Simulation summary

Sn2SeS3 [Pmc21], fixed Pb2SeS3 cell
functional: PBEsol
calculated bandgap: 0.0 eV

Pd4In2SnSb [Pm]
functional: MACE-MPA-0 (machine-learned potential)
remark: doubtful: it relaxed to a cell whose proportions differ from the given one's by over 8%
bulk modulus: 74 GPa

C22H24S2 [P-1], at 3 GPa
functional: SOGGA
calculated bandgap: 2.4 eV

BeMgSi2As4 [I-4], (001) in-plane biaxial strain of -2%
functional: HSE06
volume: 21 A^3/atom

CoPtO2 delafossite, +3% [0001] uniaxial strain
functional: LDA
volume: 10 A^3/atom

ZrHf3S8 [R-3m], +2.4% [1-100] uniaxial strain
functional: optB88-vdW
harmonic average of the effective mass of holes over crystal directions: 0.353 m0

TaNbB4 [Cmmm]
functional: PBEsol
formation energy per atom: -0.8 eV/atom

C10H2I2O2S2 [P21/c], at 3 GPa
functional: MS-PBEl
harmonic average of the effective mass of holes over crystal directions: 1.278 m0

NbIn3P2Cl2 [Fmm2]
functional: LDA
volume: 23 A^3/atom

Sn2AgAu8 [C2/m]
functional: vdW-DF-cx
density of electronic states g(E) within roughly 0.4 eV on either side of the Fermi level: 0.291 states/eV per atom

orthorhombic neptunium
functional: CHGNet 0.3.0 (machine-learned potential)
Hill-averaged shear modulus GH: 33.18 GPa
Young's modulus (Voigt–Reuss–Hill average): 94.41 GPa
Poisson's ratio (Voigt–Reuss–Hill average): 0.422
longitudinal acoustic velocity (polycrystalline average): 3.404 km s⁻¹
transverse sound velocity vt of the polycrystalline aggregate: 1.247 km s⁻¹
θD^el: 159.6 K
experimental value: shear modulus = 82 GPa (polycrystal, 298 K, From ultrasonic shear speed), Young's modulus = 200 GPa (polycrystal, 298 K, From ultrasonic longitudinal and shear speeds), Poisson's ratio = 0.22 (polycrystal, 298 K, From ultrasonic longitudinal and shear speeds), longitudinal speed of sound = 3.34 km/s (polycrystal, 298 K, Ultrasonic pulse overlap), transverse speed of sound = 2 km/s (polycrystal, 298 K, Ultrasonic pulse overlap), Debye temperature = 163 K (298 K, calorimetric)

Pb4MgS3Se2 [R3m]
functional: HSE06
calculated bandgap: 1.1 eV

S [P3221], +3% biaxial strain in the (11-20) plane
functional: GW (G₀W₀@r²SCAN)
calculated bandgap: 3.8 eV
experimental value: unstrained S (Fddd): band gap = 2.6 eV (300 K)

Ti5ZrS8 [Cmmm], uniaxial ε_[001] = +3%, ε⊥ = 0
functional: PBEsol
density of electronic states g(E) within roughly 0.4 eV on either side of the Fermi level: 0.712 states/eV per atom
uniaxial stress (tension positive): 6.024 GPa

CoAg2SiTe4 [I-42m], (001) in-plane biaxial strain of +1.6%
functional: r²SCAN
strain along the (001) plane normal: -1.974 %

LaCdPS [R-3m]
functional: HSE06
calculated direct gap Eg,dir: 1.257 eV

YLuO3 [R-3c]
functional: r²SCAN
lattice constant a: 5.835 Å
cell parameter along the c axis: 14.26 Å
crystallographic density Dx: 7.388 g/cm3
mean distance to the closest neighbouring atom: 2.167 Å

PtSrH4 [Immm]
functional: HISS
transverse sound velocity vt of the polycrystalline aggregate: 1.715 km s⁻¹
θD^el: 247.0 K

In3Cu [P3m1]
functional: LDA
calculated bandgap: 0.0 eV

AuNi2Te6 [P-31m]
functional: HSE06
formation energy per atom: -0.2 eV/atom

TlHgCuTe3 [Cm]
functional: r²SCAN
bulk modulus: 42 GPa

Ga5InTe3Se3 [Cm], (001) in-plane biaxial strain of -0.5%
functional: vdW-DF-cx
calculated bandgap: 1.1 eV

Ag2CoSc3 [Cmmm], (001) biaxial strain, ε∥ = +2.4%, ε⊥ = 0
functional: HISS
density of electronic states g(E) within roughly 0.4 eV on either side of the Fermi level: 0.530 states/eV per atom
energy relative to the unstrained structure: 13.38 meV atom⁻¹
average in-plane stress (tensile positive): 4.604 GPa

Co4MnGe6 [I-42m]
functional: PBEsol
formation energy per atom: -0.2 eV/atom

MoKCsOF5 [Imm2], (010) in-plane biaxial strain of +1%
functional: r²SCAN
volume: 20 A^3/atom

Co3Ir3W2 [Pm]
functional: PBEsol
density of electronic states g(E) within roughly 0.2 eV on either side of the Fermi level: 0.751 states/eV per atom
spin polarization ratio near the Fermi energy: 5.88 %
largest local magnetic moment (spin contribution): 0.541 Bohr magnetons

InPd2Sr [P63/mmc]
functional: WC
density of electronic states g(E) within roughly 0.2 eV on either side of the Fermi level: 0.479 states/eV per atom

Zn8Pt [I4/mmm]
functional: r²SCAN
volume: 14 A^3/atom

Ni7Co [P-6m2]
functional: PET-OMat-S (machine-learned potential)
lowest zone-center optical phonon frequency (negative if imaginary): 137.4 1/cm

NbPt2S4Se2 [C2/m]
functional: HSE06+D3(BJ)
calculated bandgap: 0.0 eV

Re2SiGe [P21]
functional: SevenNet-0 (machine-learned potential)
lowest zone-center optical phonon frequency (negative if imaginary): 56.64 1/cm

La5SbBi4 [I4/m], -2% [001] uniaxial strain
functional: r²SCAN
volume: 36 A^3/atom